With DFT (r2SCAN), we obtain for a (11-20)-oriented Al1 N4 Sc3 surface in R-3m, no. 166 (d<sub>slab</sub> = 4.7 Å) a valence band maximum below the vacuum level of 3.47 eV. With DFT-PBEsol, we obtain for C1 Ge1 Si1 in P3m1, no. 156 a N(E) within ~0.4 eV of E<sub>F</sub> of 0.189 states/eV per atom. With PBEsol+D3(BJ), we obtain for a (11-20)-oriented N2 Si1 Zn1 surface in P3m1, no. 156 (d<sub>slab</sub> = 6.1 Å) (remark: doubtful: it includes the strain energy of another functional's geometry) an E<sub>surf</sub> of 1.64 J/m^2. Calculations on Bi1 Ni2 Sb1 Y2 in R3m, no. 160 with DFT-PBEsol yield a cell length a of 4.475 Å, a unit-cell edge length c of 21.94 Å, a mass density of 8.196 g/cm3, a ⟨d<sub>NN</sub>⟩ of 2.705 Å and a minimum interatomic distance of 2.676 Å. Calculations on O6 Pb2 Ti1 Zr1 in P4mm, no. 99 with DFT-PBEsol yield an enthalpy of formation of -2.45 eV atom⁻¹. With DFT-PBE, we obtain for Ge1 O4 Si1 in C222<sub>1</sub>, no. 20 (remark: doubtful: it includes the strain energy of another functional's geometry) an excess enthalpy over a mechanical mixture of P41212 SiO<sub>2</sub> and P41212 GeO<sub>2</sub> of 14.31 meV/atom. With hybrid DFT (HSE06), we obtain for Pb<sub>In</sub> (site 3 of 3) in Al1 Ga1 In3 P5 in R3m, no. 160 (x_Pb = 11.1%) a theoretical max. energy gap near E<sub>F</sub> of 1.050 eV and a theoretical HOMO-LUMO energy gap ΔE<sub>HL</sub> of 0.000 eV. Calculations on the (111) surface of L12 AlCu3 in Pm-3m (4.3 Å film) with DFT-PBEsol yield a theoretical energy band gap of 0.00 eV. Calculations on In1 Mo3 in Fm-3m, no. 225 with DFT-PBE yield a N(E) within ~0.4 eV of E<sub>F</sub> of 0.975 states/eV per atom, a Voigt–Reuss–Hill shear modulus of 41.86 GPa, a Hill-averaged Young's modulus of 117.5 GPa, a maximum zone-centre phonon frequency ω<sub>max</sub> of the modelled cell of 211.1 cm-1, a Drude plasma energy ħω_p averaged over directions of 4.557 eV and a ρ × λ (directional average) of 10.65 10⁻¹⁶ Ω m². Calculations on the (001) surface of AlAs in Pa-3 (13.9 Å film) with HSE06@PBE yield a valence band maximum below the vacuum level of 5.65 eV. In experiments on AlAs (F-43m), the ionisation energy is 6 eV. Calculations on Al1 Mg1 Si4 in P2/m, no. 10 with DFT-PBEsol yield a mass density of 2.498 g/cm3, a ⟨d<sub>NN</sub>⟩ of 2.496 Å, an average bond length from Mg to its 8 closest atoms of 2.803 Å and an average bond length from Al to its 8 closest atoms of 2.787 Å. Calculations on Si1 Ti1 in Cmmm, no. 65 with DFT-PBE (remark: doubtful: it includes the strain energy of another functional's geometry) yield an enthalpy of formation of -0.52 eV atom⁻¹. In the lab, Si1 Ti1 (Pnma) shows a formation enthalpy of -143 kJ/mol (mass spectrometry). Calculations on a 2D sheet of Bi2 Ge1 Te4 in R-3m, no. 166 (thickness of 2 layers) with rev-vdW-DF2 yield an energy of cleavage of 0.33 J/m^2. With DFT-PBEsol, we obtain for V<sub>Te</sub> (q = 0) (next to 4 Te and 2 Y) in a sheet of La1 Te6 Y1 (supercell of 32 atoms) a N(E) within ~0.4 eV of E<sub>F</sub> of 0.249 states/eV per atom. Calculations on a (100)-oriented Ga2 La1 Ni1 surface in Cmmm, no. 65 (d<sub>slab</sub> = 6.4 Å) with DFT (r2SCAN) yield a work function of 3.70 eV. Calculations on P<sub>Se</sub> in Pt1 S7 Se1 Sn3 in R3m, no. 160 (1 of 4 replaced) with DFT (r2SCAN) yield a cell length a of 7.454 Å, a unit-cell edge length c of 17.59 Å, a ⟨d⟩ from the doped site to its 3 NNs of 2.589 Å and a change in average atomic volume of 0.184 %.